Benchmark for K3NO4 (Pnma)

### Volume
| source | value | notes |
|---|---|---|
| lab | 15.38 Å³/atom | diffraction |
| HSE06 | 15.61 Å³/atom | calculated |
| r2SCAN | 15.29 Å³/atom | calculated |